{"formula": "alpha-Si3N4", "xc": "LDA", "remark": "doubtful: it includes the strain energy of another functional's geometry", "energy of formation [eV per atom]": -1.64, "measured": "formation enthalpy -828.7 kJ/mol (powder, 298.15 K, fluorine combustion calorimetry)"}